DFT results

[optB88-vdW//r2SCAN+rVV10] NH2/NH-terminated amorphous Si3N4 (4.3 NH2/nm², 4.3 NH/nm²), reaction N-H* + Hf(NMe2)4 → N-Hf(NMe2)3* + HNMe2 (Hf(NMe2)4 = tetrakis(dimethylamido)hafnium) at a full inhibitor layer of benzotriazole (bound by benzotriazole + NH2* → C6H4N3* + NH3; 3.4 per nm²), 1.16 nm² of surface per supercell (remark: not checked against measurements; from a constrained structure, not a true saddle; its edge-sharing tetrahedra may be unusually reactive; one patch of a glass that a learned potential made; the slab has a lower form): ETS relative to the separated reactants = 3.21 eV, activation barrier from the adsorbed state = 4.16 eV, ETS(inhibited) − ETS(uninhibited), each at its best site = 4.15 eV
[scalar-relativistic MP2] single gas-phase pair of neutral Cr and Ge atoms, lowest-energy state found, zero impact parameter, as a function of c.m. collision energy (remark: not checked against measurements): distance of closest approach at 1000 eV = 0.535 Å, distance of closest approach at 3000 eV = 0.3778 Å
[unimolecular rate theory on ωB97M-V//PBE0-D3(BJ)] gaseous TaI5, at 10 Pa with 100 Pa N2 as the bath gas (remark: this method missed its lab check on main-group rates; unsure, as CCSD(T) disagrees): log10(k_max / s⁻¹) for total one-step unimolecular decomposition at 100 °C, with k_max an upper bound = -4.3, log10(k_max / s⁻¹) for total one-step unimolecular decomposition at 200 °C, with k_max an upper bound = -0.5, log10(k_max / s⁻¹) for total one-step unimolecular decomposition at 300 °C, with k_max an upper bound = 1.7, log10(k_max / s⁻¹) for total one-step unimolecular decomposition at 400 °C, with k_max an upper bound = 3.1, T(k_tot,upper = 0.01 s⁻¹) for one-step unimolecular decomposition = 150 °C
[PBE0-D3(BJ)//ωB97X-D3(BJ)] gas-phase dissociative ionization e⁻ + Ir(Me-amd)(CO)2 → Ir(CO)2 + Me-amd⁺ (rearranged) + 2 e⁻, Me-amd: N,N'-dimethylacetamidinato (remark: not checked against measurements): thermodynamic threshold (T = 0 K) = 12.52 eV
[optB88-vdW//rev-vdW-DF2] an adlayer of CO on Si-terminated C54-TiSi2(111), 1.36 nm² cell (remark: not checked against measurements): average adsorption energy per adsorbate at a coverage of 0.7 nm⁻² (negative if bound) = -1.28 eV, average adsorption energy per adsorbate at a coverage of 2.2 nm⁻² (negative if bound) = -1.24 eV, average adsorption energy per adsorbate at a coverage of 4.4 nm⁻² (negative if bound) = -1.14 eV, average adsorption energy per adsorbate at a coverage of 6.6 nm⁻² (negative if bound) = -0.94 eV
[ωB97M-V/C-PCM//B3LYP-D4] the aqueous cleavage of the Si-N bond of Si(NHSiH3)2F-NHSiH3 (a cluster model of silicon nitride) by water (helped by H2PO4⁻), 3 further explicit waters, etchant at 1 mol/L, associative path (remark: this method missed its lab check; the change with temperature is unreliable; ωB97M-V's Si-N barriers are far below those from measured etch rates): log10 of the per-bond transition state theory rate in s⁻¹ at 80 °C in 1 M etchant = 3.6, log10 of the per-bond transition state theory rate in s⁻¹ at 160 °C in 1 M etchant = 3.2
[r2SCAN+rVV10 with HSE06 band edges] zinc-blende GaSb in F-43m, interstitial Na, in the growth that favours it most, with chemical potentials relative to the elements of -0.78 eV for Na (remark: an unsure finite-size correction; a lower state may be missing; not checked against measurements): formation energy E_f of the defect with charge +1 for a Fermi level at the top of the valence band = 0.38 eV, E_form (EF at midgap) = 0.82 eV
[optB88-vdW//r2SCAN+rVV10] clean (110) surface of molybdenum, full inhibitor layer of pinacolborane (bound by HBpin → BC6H12O2* + ½ H2), 1.54 nm² slab cell, inhibitor loading 2.6 molecules/nm² (remark: r2SCAN+rVV10 missed its lab check on layers' densities and losses; this form may be reached only by further steps): mean energy of reaction per molecule = -1.83 eV, reaction energy of putting back the most weakly held molecule = -1.91 eV
[HSE06] Ag2BaGe2 in #139, r2SCAN lattice parameters and atomic positions: specific Sharvin conductance, (001) plane = 0.573 ×10¹⁵ S/m², specific Sharvin conductance, (100) plane = 0.441 ×10¹⁵ S/m², specific Sharvin conductance, (110) plane = 0.432 ×10¹⁵ S/m², specific Sharvin conductance, (101) plane = 0.464 ×10¹⁵ S/m², specific Sharvin conductance, (111) plane = 0.448 ×10¹⁵ S/m²
[ωB97X-D3(BJ)] gaseous 2-C4F8, name: (E)-octafluoro-2-butene: min. signed Hirshfeld charge on one F atom = -0.07 e, most positive fluorine Hirshfeld atomic charge = -0.03 e, min. signed Hirshfeld charge on one C atom = 0.01 e, most positive carbon Hirshfeld atomic charge = 0.21 e
[rev-vdW-DF2] Al(CH3CH(CH2)CH3)2 adsorbed on Al-terminated θ-CuAl2(001): shortest Al_ads–Al_surf distance = 2.66 Å, d_Al–C of the adsorbed species = 2.01 Å, longest C-C bond length in the adsorbate = 1.54 Å
[ωB97M-V//ωB97X-D3(BJ)] the gas-phase dissociation WF⁻ → W + F⁻ (remark: not checked against measurements; a ground state's spin is unsure): D(0 K) = 3.48 eV
[rev-vdW-DF2] adsorbed CH on the (111) surface of iridium, slab area 1.03 × 10⁻¹⁴ cm² per cell: E_f per adsorbate at 1.0 nm⁻² (average, referenced to CH4(g) and H2(g)) = 0.41 eV, E_f per adsorbate at 3.9 nm⁻² (average, referenced to CH4(g) and H2(g)) = 0.51 eV, E_f per adsorbate at 5.8 nm⁻² (average, referenced to CH4(g) and H2(g)) = 0.59 eV, E_f per adsorbate at 7.8 nm⁻² (average, referenced to CH4(g) and H2(g)) = 0.67 eV, E_f per adsorbate at 9.7 nm⁻² (average, referenced to CH4(g) and H2(g)) = 0.75 eV, E_f per adsorbate at 11.6 nm⁻² (average, referenced to CH4(g) and H2(g)) = 0.86 eV
[r2SCAN] NiGe in #62, [001](010) slip, 1.72 Å gap between the atomic planes sheared past each other, unit cell with b < a < c (remark: not checked against measurements): unstable stacking fault energy γ_usf with relaxation only normal to the slip plane = 1672 mJ/m², fraction of the full slip at which the generalized stacking fault energy peaks, relaxed only along the normal = 0.4, τ_max (relaxed only along the normal) = 16.39 GPa
[r2SCAN-D4/SMD//B3LYP-D4 with no outer waters] substitution step from [Si(OH)4] + C2H4O2 to [Si(C2H3O2)(OH)3] + H2O in water, ligand, in any protonation state: acetate (remark: not checked against measurements, and ωB97M-V/SMD's mean absolute error on binding constants is 8.1 log units): decimal logarithm of the equilibrium constant K at 25 °C = -3.5
[r2SCAN-D4//ωB97X-D3(BJ)] gas-phase ligand exchange Rh(cod)Cp + AlCl3 → Rh(cod)Cl + AlCpCl2, cod: 1,5-cyclooctadiene (remark: not checked against measurements): molar reaction enthalpy ΔrH at T = 298 K = 124.5 kJ/mol
[r2SCAN] Bi2Tl in #191 (remark: without dispersion, so weakly bound layers or chains may lie too far apart; the lattice has imaginary phonons at 295 K in one or more functionals): unit-cell parameter a = 5.728 Å, c = 3.382 Å; vs observed: a = 5.68, c = 3.37 Å (hexagonal AlB2-type, powder XRD)
[r2SCAN+rVV10] Ga0.75Sc0.25N (wurtzite), La content 8.33% of cation sites, stress-free, Ga32Sc12La4N48 SQS supercell, one configuration, monodomain (remark: not checked against measurements): piezoelectric modulus e33 = 1.87 C/m2, piezoelectric modulus e31 = -0.53 C/m2, piezoelectric modulus e15 = -0.39 C/m2, e31,f = -1.46 C/m2
[r2SCAN+rVV10] a-Nb2O5, one Ne atom, at the minimum-energy site of one simulation cell, centre 2.75 Å from the closest atom of the guest-free glass, closest contact Ne···O = 2.81 Å (remark: not checked against measurements; a learned potential made the glass): incorporation energy E_inc (free-gas reference, negative means bound) = -0.15 eV, ΔZPE of dissolution = 0.02 eV
[HSE06] rock-salt MgO, chromium substituting for magnesium: Cr–O nearest-neighbour bond length for charge +2 = 1.92 Å, chromium displacement from the lattice site in the +2 charge state = 0.00 Å, Cr–O nearest-neighbour bond length for charge 0 = 2.09 Å, chromium displacement from the lattice site in the 0 charge state = 0.00 Å
[r2SCAN-D4/SMD//B3LYP-D4] the aqueous cleavage of the Si-Ge bond of SiH(GeH3)F-GeH3 (a cluster model of SiGe) by F⁻, 3 further explicit waters, etchant at 1 mol/L, associative path (remark: this method missed its lab check): free energy of the product complex with respect to the isolated reactants at 25 °C = -76.7 kJ/mol
[B3LYP-D4/C-PCM] first transition state in the aqueous cleavage of the Ge-N bond of Ge(OH)3-NH2 (a cluster model of the oxidised surface of a nitride of Ge) by HF, 3 further explicit waters, etchant at 1 mol/L, associative path; at this point: Ge-F forms: Ge–N_LG distance (LG: leaving group) = 1.955 Å, magnitude of the unstable-mode frequency = 97 cm^-1, length of the partially formed Ge-F bond = 2.879 Å, bond angle between the attacking and departing groups = 180 °
[ωB97X-D3(BJ)] protonolysis channel of the gas-phase IrF6 + (CH3)3CNH2 reaction leading to Ir((CH3)3CNH)F5 + HF: new H–F bond length in the second product = 0.93 Å, Mayer bond order of the new H-F bond in the second product = 0.97
[CCSD(T)//ωB97X-D3(BJ)] gas-phase dissociative ionization e⁻ + SiMeI3 → SiI3 + CH3⁺ + 2 e⁻ (remark: not checked against measurements): thermodynamic threshold (T = 0 K) = 13.42 eV
[r2SCAN+rVV10] otherwise saturated Cl/Si(001)-(2×1) surface, reaction SiH3Cl(g) → SiH2Cl* + H* (dissociative adsorption) at the two atoms of one dimer (bare Si and bare Si), simulation box cross-sectional area: 2.36 nm2 (remark: its k-points omit Γ, so the gap may be too wide): vacuum-referenced highest occupied level of the unreacted slab = -6.06 eV, slab LUMO energy relative to vacuum before the reaction step = -4.90 eV
[ωB97X-D3(BJ)] the gas-phase ligand exchange HfCl4 + SiH3N(CH3)2 → Hf(N(CH3)2)Cl3 + SiH3Cl: entropy of the singlet transition state relative to the separated reactants at 298 K and 1 bar = -183.5 J/(mol K), vibrational zero-point component of Δ‡H on the singlet PES referenced to the separated reactants = 5.4 kJ/mol
[RPBE//rev-vdW-DF2] TaCl* + H* → Ta* + HCl* on the aluminum-terminated (110) surface of Al3Ta (remark: a lower minimum lies just before the saddle; the top lies below the separated reactants or products): ETS − EIS, with the reactants adsorbed separately as the initial state = 1.98 eV
[r2SCAN with semicore states] amorphous In-Ga-Zn-O (In:Ga:Zn = 4:1:1), In atom (bonded to 6 O at 2.15 to 2.31 Å), pristine, quenched model 1 (remark: such values missed their lab check, which had only other elements; a learned potential made the glass): ¹¹⁵In quadrupolar coupling constant C_Q = -182 MHz
[LC-ωPBE-D3(BJ)/SMD//B3LYP-D4] H3PO4-facilitated reaction of water with SiH2(SiH3)-SiH3 (a silicon cluster model) that breaks the Si–Si bond in aqueous solution, 3 additional explicit waters, etchant concentration 1 mol/L, direct mechanism with no adduct formation, alternative to the lowest-energy path located (remark: this method missed its lab check): free energy of activation ΔG_act (25 °C, max. rise from reactants or any prior minimum) = 164.7 kJ/mol
[r2SCAN] amorphous InGaZnO4, In atom (bonded to 6 O; 3.86 Å from the defect) at an O vacancy holding one H (charge -1; as H on metal; the missing O was bonded to 1 In, 1 Ga and 1 Zn; nearest metals Zn at 2.0 Å, In at 2.1 Å, Ga at 2.2 Å, Ga at 2.6 Å and Ga at 2.9 Å) (remark: such values missed their lab check, which had only other elements; a learned potential made the glass; it may ionize in a larger cell; metals trap two of the electrons, and in HSE06 such forms are almost never as stable as charge +1): ¹¹⁵In quadrupolar coupling constant C_Q = 190 MHz, EFG asymmetry parameter η = 0.45
[RPBE + dilute-defect thermodynamics] Mo3Al8 in #12, Mo excess of 0.2 at.%, monoclinic cell setting with β = 101° (remark: the same calculation in r2SCAN missed its lab check on diffusion in compounds; a lower path may exist): Q_eff for Mo vacancy-mediated diffusion, ∥ b, 300 °C (E_f + Em) = 6.24 eV, Q_eff ∥ b (300 °C, Al antisite-vacancy pair, formation + migration) = 9.66 eV, Q_eff ∥ b (300 °C, Mo antisite-vacancy pair, formation + migration) = 2.03 eV, effective diffusion activation energy parallel to b at 300 °C, divacancy mechanism, including formation and migration terms = 6.46 eV, Q_eff for Mo interstitial-mediated diffusion, ∥ b, 300 °C (E_f + Em) = 4.59 eV
[DD-RSH-CAM] tausonite (TiSrO3), ruthenium substituting for titanium (remark: a charge may not be stable): maximum stable charge state = 4 e